HISS predicts that a (001) film of Y2O3 (about 13 Å thick, with Gd for the outermost Y) has a valence band maximum below the vacuum level of 4.8 eV.
HSE06+D3 predicts that a sheet of Sb2SeTe2 (space group P-1) (1 layer) has a theoretical bandgap of 1.0 eV. In experiments on bulk Sb2SeTe2 (alloy, R-3m), the band gap is 0.38 eV (4.2 K, infrared transmission).
vdW-DF3-opt1 predicts that the (11-20) surface plane of LiNbO3-type MgTiO3 (10.1 Å film) has a conduction band minimum below the vacuum level of 4.2 eV.
HSE12s gives ScFeSi (space group P4/nmm) a theoretical bandgap of 0.0 eV.
SevenNet-l3i5 (machine-learned potential) gives the point defect Sn_Ge in Cu2GeS3 (space group Cmc21) (1 in 6) an energy of substitution of 0.0 eV.
r2SCAN meta-GGA gives IrGe4 (space group Ccce) a density of electronic states g(E) within roughly 0.2 eV on either side of the Fermi level of 0.288 states/eV per atom.
r²SCAN+rVV10 gives Mo3SnS4Se4 (space group P3m1) a density of electronic states g(E) within roughly 0.4 eV on either side of the Fermi level of 0.136 states/eV per atom.
DFT (PBEsol) gives ordered Ba0.5Ca0.5ZnGe (space group P-3m1) an enthalpy of formation of -0.5 eV/atom.
HSE06 hybrid DFT predicts that Sc2In3Ga3N8 (space group Cm) has a theoretical maximum gap around the Fermi energy of 2.220 eV and a theoretical gap between the highest occupied and lowest unoccupied levels of 2.220 eV.
optB86b-vdW predicts that Y2IrAuC (space group P4/mmm) (remark: doubtful: it includes the strain energy of another functional's geometry) has an enthalpy of formation of -0.8 eV/atom.
r²SCAN+SOC gives the point defect V_Ru⁰ in TaRuCo2 (space group I4/mmm) (32-atom cell, from the pure elements) (remark: doubtful: it includes the strain energy of another functional's geometry) a ΔEf of 2.3 eV.
DFT (PBEsol) gives the (110) surface plane of MgTi4Rh5 (space group P4/mmm) (6.6 Å film) (remark: doubtful) a density of electronic states g(E) within roughly 0.2 eV on either side of the Fermi level of 0.563 states/eV per atom.
r²SCAN+rVV10 gives the point defect V_Pd⁰ (site 2 of 4) in Zr2FePd9 (space group P4/mmm) (24-atom cell) a density of electronic states g(E) within roughly 0.4 eV on either side of the Fermi level of 0.338 states/eV per atom, an electron spin polarization in an energy window around EF of -25.28 %, a total magnetization of the cell of 8.79 Bohr magnetons and a maximum spin magnetic moment on a single atom of 3.685 Bohr magnetons.
AM05 predicts that the point defect Cu_Co in Ca2CoC2N2 (space group C2/c) (1 in 4) has a density of electronic states g(E) within roughly 0.4 eV on either side of the Fermi level of 0.247 states/eV per atom.
PET-MAD-S 1.6 (machine-learned potential) predicts that the (10-11) surface of ScCo6Ge6 (space group P6/mmm) (3.8 Å film) has a surface energy per unit area of 1.5 J/m2.
r2SCAN meta-GGA gives CuAlSe2 (space group R3m) a density of electronic states g(E) within roughly 0.2 eV on either side of the Fermi level of 0.062 states/eV per atom.